Simulation summary

Y4Ga2O (I4/mmm) was studied in MACE-MPA-0 (machine-learned potential), where its ΔHf equals -1.23 eV/atom. Within PET-OMat-S (machine-learned potential), Heusler TiCo2Sn(110) (Fm-3m, No. 225) (thickness t = 8.5 Å) is found to have a surface formation energy of 1.54 J/m2. Within DFT-LDA, a nanosheet of ordered Zr0.75Ti0.25S2 (R-3m, No. 166) (number of layers: 2) is found to have an E_vac − E_CBM of 5.96 eV. KNaSn2Cl6 (R3) was studied in r2SCAN meta-GGA, where its calculated maximum bandgap in the neighbourhood of the Fermi energy equals 2.913 eV and its calculated gap between the highest occupied and lowest unoccupied levels equals 2.913 eV. Within GGA-PBEsol, KUF6(11-20) (R-3, No. 148) (thickness t = 3.8 Å) is found to have an ionization potential of 5.55 eV. ordered LaIn0.5Ga0.5(110) (Fm-3m, No. 225) (thickness t = 13.5 Å) was studied in HSE12, where its calculated energy gap equals 0.00 eV. S substituting for O in H4CdCN2OCl2 (P-1) (1 in 4) was studied in revM06, where its calculated maximum bandgap in the neighbourhood of the Fermi energy equals 6.004 eV and its calculated gap between the highest occupied and lowest unoccupied levels equals 6.004 eV. Within PBEsol+DMFT, RuCoCuAl (F-43m, No. 216) is found to have a largest lasting magnetic moment of any d shell in the paramagnetic regime of 0.627 Bohr magnetons, a largest instantaneous d-electron local moment of 1.514 Bohr magnetons and a quasiparticle mass enhancement factor m*/mb of 1.660. Within DFT-LDA, Au at the Mo position in 2H-MoSe2 (12.5% Au doping) is found to have a calculated gap between the highest occupied and lowest unoccupied levels of 0.000 eV. AgCuAl3 (I4mm, No. 107) was studied in mBEEF, where its electronic DOS in a window of about ±0.2 eV centered on the Fermi energy equals 0.323 states/eV per atom. Within r2SCAN meta-GGA, S substituting for As (next to 4 Al) in GaAl2AsSb2 (P3m1) (1 in 8) is found to have a lattice parameter a of 4.249 angstrom, a c-axis lattice parameter of 20.84 angstrom, a mean distance between the dopant and its 4 nearest neighbours of 2.567 angstrom and a relative variation of the volume per atom of 0.120 %. A neutral S-on-Sn antisite defect (site 3 of 3) in TiSn3S8 (P3m1, No. 156) (simulation box of 48 atoms) was studied in HSE06+D3(BJ) (remark: doubtful: the cells may differ in a second way, such as a distortion that only some of them made, so their differences needn't come from the stated change), where its calculated maximum bandgap in the neighbourhood of the Fermi energy equals 1.422 eV and its calculated gap between the highest occupied and lowest unoccupied levels equals 1.422 eV. Within PET-OMAD-S (machine-learned potential), B at the Sn position in 1T-SnSe2 (P-3m1, No. 164) (substituted fraction x = 1/9) (remark: doubtful: it includes the strain energy of another functional's geometry) is found to have a substitution energy E_sub of 1.95 eV. Within mBEEF, W at the Mg position in MgSiO3 perovskite (substituted fraction x = 1/8) (remark: doubtful) is found to have a calculated maximum bandgap in the neighbourhood of the Fermi energy of 2.076 eV. In experiments on undoped MgSiO3 (enstatite, Pbca), the band gap is 8.8 eV (300 K, normal-incidence specular reflectance). Within HSEsol, Ba2GeO4(001) (I4/mmm, No. 139) (thickness t = 6.5 Å) is found to have an ionization potential of 3.88 eV. Within PET-MAD-S 1.6 (machine-learned potential), Sc at the Nb position (6-fold site) in Nb3B2 (P4/mbm, No. 127) (substituted fraction x = 1/18) is found to have a substitution energy E_sub of 0.80 eV. Within GGA-PBEsol, LaSe2(100) (Immm, No. 71) (thickness t = 8.6 Å) is found to have a surface formation energy of 0.68 J/m2. Zn substituting for Pd (next to 6 Ga and 3 U) in UPdGa (P-62m) (16.7% Zn) was studied in GGA-PBEsol, where its electronic DOS in a window of about ±0.4 eV centered on the Fermi energy equals 1.887 states/eV per atom, its spin polarization near the Fermi level equals 69.13 %, its net spin magnetic moment per cell equals 13.69 Bohr magnetons and its largest atomic spin magnetic moment equals 1.992 Bohr magnetons. Within HSE06 hybrid DFT, Cd substituting for Al in InAlTe3 (Cc) (1 in 6) is found to have a calculated maximum bandgap in the neighbourhood of the Fermi energy of 0.963 eV, a calculated gap between the highest occupied and lowest unoccupied levels of 0.523 eV, a net spin magnetic moment per cell of 1 Bohr magnetons and a largest atomic spin magnetic moment of 0.351 Bohr magnetons. Co at the Zn position in Hf4ZnGaN2 (P-6m2, No. 187) (substituted fraction x = 1/4) was studied in r2SCAN meta-GGA (remark: doubtful), where its substitution energy E_sub equals 1.11 eV. Within r2SCAN meta-GGA, Ge at the Al position (next to 2 Co and 6 Fe) in FeCoAl2 (Pmma, No. 51) (substituted fraction x = 1/16) (remark: doubtful: the cells may be in different spin or electronic states, so their differences needn't come from the stated change) is found to have an electronic DOS in a window of about ±0.4 eV centered on the Fermi energy of 0.512 states/eV per atom, a spin polarization near the Fermi level of 0.03 %, a net spin magnetic moment per cell of 2.416 Bohr magnetons and a largest atomic spin magnetic moment of 1.885 Bohr magnetons. Within r2SCAN meta-GGA, TaPt2 (Cmcm) is found to have an atomic volume of 16.1 Å^3/atom. As measured, it has a volume of 15.90 Å³/atom (diffraction). Fe2CoPt3 (P4/mmm, No. 123) was studied in HISS (remark: doubtful: it relaxed to a cell whose proportions differ from the given one's by over 8%), where its electronic DOS in a window of about ±0.4 eV centered on the Fermi energy equals 0.276 states/eV per atom, its spin polarization near the Fermi level equals -31.31 % and its largest atomic spin magnetic moment equals 3.550 Bohr magnetons. Mg5In6Al (Immm) was studied in PET-OMAD-S (machine-learned potential), where its incompressibility equals 43 GPa.